Computed values

Task: estimate the LDA result for ordered Cd0.5Hg0.5Se (space group P3m1, trigonal) (1 + 1 superlattice).
Answer: computed band gap 0.00 eV

Experiment gives TaN (ε, hexagonal, P-62m) a band gap of 0 eV (a metal, no gap).
Task: estimate the HSE06@PBE result for TaN (space group I41md).
Answer: computed band gap 1.03 eV

Q: What does PBE+D3(BJ) give for a sheet of BiSbSeTe2?
A: The computed band gap is 0.75 eV.

Q: What does PBEsol give for LiSc (space group P4/mmm, tetragonal) (1 + 1 superlattice)?
A: The computed band gap is 0.00 eV.

Task: estimate the PBE0 result for Cs2Ta2Se3S3 (space group P3m1) (1 + 1 superlattice).
Answer: computed band gap 1.64 eV

Q: What does GW (G0W0@PBE) give for calcite-type gallium borate?
A: The computed band gap is 6.57 eV.

Task: estimate the HSE06@PBE result for a 2D slab of gallium(II) sulfide (two layers, parallel, S over Ga).
Answer: computed band gap 2.82 eV

Q: What does r2SCAN+rVV10 give for a 2D slab of CrPCl (two layers, turned 180°, P over P)?
A: The computed band gap is 0.19 eV.

Task: estimate the HSE06@PBE result for InZnSiN3 (space group Cc).
Answer: computed band gap 2.84 eV

Q: What does HSE06@PBE give for ordered GaP0.5Sb0.25As0.25 (space group Cm, monoclinic) (1 + 1 superlattice)?
A: The computed band gap is 0.80 eV.

Task: estimate the HSE06@PBE result for ordered LiTa0.5Nb0.5O3 (space group R3, rhombohedral) (1 + 1 superlattice).
Answer: computed band gap 5.46 eV

Q: What does r2SCAN give for BaAl2PbSi (space group P3m1, trigonal)?
A: The computed band gap is 0.00 eV.

Q: What does PBE give for MgFeS2O8 (space group C2/m) (1 + 1 superlattice)?
A: The computed band gap is 0.40 eV.

Task: estimate the HSE06 result for a 2D slab of gallium selenide (two layers, turned 180°, Se over Se).
Answer: computed band gap 2.66 eV

Q: What does PW91 give for ordered SrZr0.5Ti0.5O3 (space group P4/mmm, tetragonal) (1 + 1 superlattice)?
A: The computed band gap is 1.88 eV.

Task: estimate the r2SCAN result for Mg3Zn3SSe5 (space group Cm, monoclinic) (1 + 1 superlattice).
Answer: computed band gap 2.25 eV

Q: What does HSE06 give for AlB2P2As (space group I-4m2, tetragonal)?
A: The computed band gap is 1.24 eV.

Q: What does rev-vdW-DF2 give for ordered Hf0.5Zr0.5Ta0.5Nb0.5Se4 (space group Pm, monoclinic) (2 + 2 superlattice)?
A: The computed band gap is 0.00 eV.

Task: estimate the PBE+D3(BJ) result for a 2D slab of CdInAlS4.
Answer: computed band gap 1.06 eV

Task: estimate the HSE06 result for ordered CuAl0.5In0.5O2 (space group P3m1, trigonal) (1 + 1 superlattice).
Answer: computed band gap 0.00 eV

Task: estimate the PBE result for Na2BiSbS3Te (space group Cm, monoclinic) (3 + 3 superlattice).
Answer: computed band gap 0.92 eV

Task: estimate the HSE06@PBE result for NaBiTe2 (space group I4_1/amd, tetragonal).
Answer: computed band gap 0.79 eV

Task: estimate the LAK result for a 2D slab of WSSe.
Answer: computed band gap 2.01 eV

Measurements on MgSiN2 (wurtzite-type superstructure, orthorhombic, Pna21) find a band gap of 5.6 eV (powder, X-ray absorption and emission spectroscopy).
Q: What does GW (G0W0@PBE) give for magnesium silicon nitride (space group P3m1, trigonal)?
A: The computed band gap is 3.15 eV.

Q: What does PBE give for a 2D slab of Bi2SeTe2?
A: The computed band gap is 1.08 eV.

Q: What does HSEsol give for a sheet of ZrS2 (two layers, parallel, S over a deeper S)?
A: The computed band gap is 1.74 eV.

Task: estimate the r2SCAN result for CoNi3Si8 (space group C2/m, monoclinic).
Answer: computed band gap 0.00 eV

Experimentally, HfTiO4 (orthorhombic, Pbcn) has an optical gap of 3.42 eV (film, annealed, indirect allowed transition, XPS Hf:Ti 0.38:0.62, optical absorption).
Q: What does PBEsol give for HfTiO4 (space group Pmma) (2 + 2 superlattice)?
A: The computed band gap is 2.02 eV.

Task: estimate the HSE06 result for a sheet of InTe (two layers, parallel, Te over Te).
Answer: computed band gap 1.86 eV

When Bi (R-3m) is measured, the smallest direct gap is 0.01 eV (semimetal, gap at L point, approximate).
Q: What does r2SCAN give for bismuth-I?
A: The computed band gap is 0.00 eV.

Q: What does SCAN give for BaP2 (space group P6/mmm, hexagonal)?
A: The computed band gap is 0.00 eV.

Experiment gives CuGaSe2 (I-42d) a band gap of 1.7 eV (experimental value quoted from Samanta).
Task: estimate the B3LYP result for chalcopyrite CuGaSe2 (space group I-42d).
Answer: computed band gap 1.42 eV